Calculated properties

With LDA, we obtain for ZnCu2SnO4 (space group P4mm, tetragonal) (at a pressure of 4.5 GPa) a calculated band gap of 0.00 eV.
Calculations on rhombohedral WS2 ((0001) in-plane biaxial strain of -2.25%, no out-of-plane cell relaxation) with PBE+D3(BJ) yield a hole mass (harmonic mean over directions) of 0.692 m_e, an energy relative to the unstrained cell of 18.25 meV/atom and a mean in-plane stress, positive in tension of -7.674 GPa. When WS2 (single layer, P63/mmc) is measured, the hole mass is 0.39 m_e (monolayer, film, 300 K, parabolic fit of ARPES bands).
Calculations on Si2N2O (space group Cmc21, orthorhombic) (uniaxial strain ∥ [100]: +2%) with PBE yield a mean electron effective mass of 0.46 m_e.
Calculations on In4N3Cl3 (space group Cm, monoclinic) (+1% (001) biaxial strain) with PBE (remark: doubtful: the cell may not be fully relaxed) yield a volume of 22.4 Å³/atom.
With rev-vdW-DF2, we obtain for ZnO (space group P63/mmc, hexagonal) (remark: doubtful) a volume of 14.5 Å³/atom. Experimentally, ZnO (P63mc) has a volume of 11.90 Å³/atom (298 K, diffraction).
Calculations on VHfF7 (space group P21) with PBE+U yield a net magnetic moment of 0.22 μB/atom.
With PBE, we obtain for Mg3CdZn2Te6 (space group P3m1, trigonal) a mean electron effective mass of 0.12 m_e.
Calculations on A-Gd2O3 (uniaxial strain ∥ [1-100]: -4.5%) with SevenNet-0 (machine-learned potential) (remark: without LO-TO splitting) yield a highest zone-center phonon frequency of 465 cm-1. Experimentally, unstrained Gd2O3 (Ia-3) has a highest zone-centre phonon of 569 cm⁻¹ (powder, Raman).